Computed values

According to HSEsol, Mn6Ga2Al (space group C2/m) has a computed band gap of 0.0 eV.
At the GGA-PBEsol level, BaLiSi (space group P63/mmc) (remark: without LO-TO splitting) shows an ω<sub>max</sub>(Γ) of 315 cm⁻¹.
At the r2SCAN-L level, Al<sub>2</sub>As<sub>3</sub>In<sub>2</sub>N (space group Amm2) shows a volume of 22 A^3/atom.
According to r²SCAN, AsCo<sub>2</sub>MgP (space group Fmm2) (ordered, space group Fmm2) has a total magnetic moment per atom of 0.2 Bohr magnetons per atom.
At the MACE-MPA-0 (machine-learned potential) level, MoWSi4 (space group P4/nmm) shows an elastic constant C<sub>44</sub> of 169.4 GPa, a Poisson's ratio ν<sub>H</sub> in the Hill approximation of 0.222, an aggregate compressional wave velocity V<sub>P</sub> of 8.121 km s⁻¹, a v<sub>t</sub> (polycrystal) of 4.855 km s⁻¹ and a θ<sub>D</sub> from the mean sound velocity of 671.2 K.
According to GGA-PBEsol, CrF<sub>6</sub>Mn (space group R-3) has an electronic density of states near the Fermi level (within about 0.2 eV) of 0.591 states/eV per atom, a spin polarization ratio near the Fermi energy of 57.17 % and a largest local magnetic moment (spin contribution) of 3.293 μB.
According to rSCAN, GeHg<sub>3</sub>S<sub>2</sub>Se<sub>2</sub> (space group Cmmm) has an electronic density of states near the Fermi level (within about 0.2 eV) of 0.230 states/eV per atom.
At the MS0 level, cabriite (CuPd<sub>2</sub>Sn) shows an electronic density of states near the Fermi level (within about 0.4 eV) of 0.455 states/eV per atom.
At the PBEsol+SOC level, CoIr<sub>2</sub>W (space group Amm2) shows a total magnetic moment per atom of 0.1 Bohr magnetons per atom.
According to MACE-MPA-0 (machine-learned potential), Mn3STe2 (space group P3m1) has an enthalpy of formation of -0.2 eV per atom.
At the r2SCAN+D3(BJ) level, C<sub>14</sub>H<sub>20</sub>CuF<sub>12</sub>N<sub>2</sub>O<sub>2</sub> (space group P2/c) shows a smallest first-neighbour distance of hydrogen of 1.018 Å and a distance from H to its farthest first-shell neighbor of 1.093 Å.
At the HSE level, C40 chromium disilicide shows a lattice constant a of 4.348 Å, a c-axis lattice parameter of 6.275 Å, a ρ<sub>calc</sub> of 5.245 g cm⁻³, an average nearest-neighbor distance of 2.438 Å, a smallest first-neighbour distance of chromium of 2.441 Å and a distance from Cr to its farthest first-shell neighbor of 2.515 Å. As measured, CrSi2 (P6222) has a = 4.432, c = 6.365 Å (polycrystal, X-ray diffraction) and a density of 5 g/cm³ (hexagonal, theoretical density).
According to HSE, Cd<sub>2</sub>PbSe<sub>4</sub>Zn (space group Cm) has an enthalpy of formation of -0.7 eV per atom.
At the GGA-PBEsol level, SeTe<sub>5</sub>Zn<sub>6</sub> (space group I222) shows an enthalpy of formation of -0.3 eV per atom.
At the HSE level, Al<sub>2</sub>BaHfO<sub>6</sub> (space group R32) shows an electron effective mass m* of 0.54 m₀.
According to r²SCAN, GeO2 (space group C2/m) (+1% uniaxial strain along [001], other dimensions held) has an energy relative to the unstrained structure of 0.211 meV/atom and a uniaxial normal stress (compression negative) of 0.354 GPa.